Formula & Symmetry & Case & Theory & V/N [Å^3/atom] & experimental value \\
\hline
KLaMo2O8 (potassium lanthanum molybdenum oxide) & C2/m, No. 12 & - & r²SCAN+rVV10 & 14.1 & - \\
BaSe2S & P21 & - & r²SCAN & 27.5 & - \\
BaSnS2 & P21/c & - & r²SCAN+rVV10 & 28.8 & volume 28.57 Å³/atom (diffraction) \\
Ge6Sb3Te12F & Cm & no spin & r²SCAN+rVV10 & 29.7 & - \\
6H-ZnBa3Sb2O9 & - & - & r²SCAN & 14.4 & volume 14.29 Å³/atom (diffraction) \\
Bi12Sc11InO48 (bismuth scandium indium oxide) & C2, No. 5 & - & HSEsol & 12.2 & - \\
Hf2Zr8ZnSb5 (hafnium zirconium zinc antimonide) & I422, No. 97 & - & GGA-PBEsol & 20.9 & - \\
Y11Al20WO48 (yttrium aluminum tungsten oxide) & F222, No. 22 & - & r²SCAN & 10.7 & - \\
Sn2Cd2Sb3N & C2, No. 5 & - & r²SCAN+rVV10 & 28.3 & - \\
ilmenite-type MgSnO3 & R-3 & - & r²SCAN & 11.3 & - \\
Sr2LiNH2 & Pnma, No. 62 & - & r²SCAN & 16.8 & - \\
cadmium metagermanate (CdGeO3) & C2/c, No. 15 & - & r²SCAN & 13.0 & volume 12.98 Å³/atom (diffraction) \\
Tb-Fe-Al compound Tb2Fe3Al & R-3m, No. 166 & - & r²SCAN & 17.4 & - \\
Y-Mg-Zn compound Y3MgZn4 & R-3m, No. 166 & - & r²SCAN+rVV10 & 21.1 & - \\
scheelite-type yttrium orthovanadate & I41/a, No. 88 & - & B3LYP & 12.1 & YVO4 (I41/amd): volume 13.28 Å³/atom (diffraction) \\
ErAlGeO5 & Pbam & - & r²SCAN & 10.4 & - \\
FeW7(P2O7)8 & P-1 & - & r²SCAN+U & 13.0 & - \\
DyPd4As3 & P4/mmm & - & r²SCAN & 17.9 & - \\
lanthanum digermanide (LaGe2) & Cmmm, No. 65 & - & r²SCAN & 24.9 & - \\
MnZn16Tl15Li16S32 & P1, No. 1 & - & r²SCANh & 21.0 & - \\
MoIrSi & Pnma & - & r²SCAN & 14.2 & - \\
Y3SiN2 & P63/mmc, No. 194 & - & r²SCAN & 17.5 & - \\
Cd3ZnO4 & Pmn21 & - & r²SCAN & 15.0 & - \\
ZrTi6Sn4 & R-3m & - & r²SCAN & 19.5 & - \\
Zr3AsTe3 & P63/m & - & r²SCAN+rVV10 & 28.8 & - \\
La2Rh5B4 (lanthanum rhodium boride) & Fmmm, No. 69 & - & r²SCAN & 14.3 & volume 14.17 Å³/atom (diffraction) \\
lead(IV) sulfide (PbS2) & I4/mcm, No. 140 & - & r²SCAN & 23.9 & - \\
Ca2Au6Ge3 (calcium gold germanide) & P-62m, No. 189 & - & r²SCAN & 20.7 & - \\
Zr2Mo3Co & P63/mmc & - & r²SCAN & 17.2 & - \\
Ho-Fe-Al compound HoFeAl & Amm2, No. 38 & - & r²SCAN & 18.1 & - \\
Al10Si2O19 & Cmc21, No. 36 & - & HSE & 10.8 & - \\
Ba7YCu16O16 (barium yttrium copper oxide) & I-42m, No. 121 & - & r²SCANh & 16.0 & - \\